Formula & Symmetry & Case & Functional & Result & experiment \\
\hline
orthorhombic ZrV$_{5}$ & #65 & - & r2SCAN meta-GGA & lowest optical phonon frequency at Γ (imaginary shown as negative) -46.91 cm⁻¹ & - \\
rhombohedral PbHfO$_{3}$ & #161 & - & r2SCAN meta-GGA & volume 14.1 Å³ per atom & PbHfO3 (Pbam): volume = 13.97 Å³/atom (diffraction) \\
rhombohedral CaSrSTe & #160 & - & r²SCAN+rVV10 & effective mass of electrons 0.39 m_0 & - \\
rhombohedral Nb$_{3}$Ta$_{2}$Mo$_{2}$ & #166 & - & DFT (PBEsol) & calculated bandgap energy 0.00 eV & - \\
cubic LiTiIrSi & #216 & - & DFT (PBEsol) & ΔH$_{f}$ -0.87 eV per atom & - \\
rhombohedral Y$_{2}$IrPd$_{3}$ & #166 & - & HSE06 hybrid DFT & ΔH$_{f}$ -0.86 eV per atom & - \\
tetragonal Mo$_{2}$Co & #140 & - & HSE06 hybrid DFT & ΔH$_{f}$ 0.35 eV per atom & - \\
tetragonal Co$_{3}$Al$_{2}$ & #123 & +0.5% equibiaxial strain in (001) & DFT-LDA & electronic density of states near the Fermi level (within about 0.2 eV) 0.727 states/eV per atom; near-E$_{F}$ spin polarization -36.85 %; highest spin moment of any atom 1.741 μB & - \\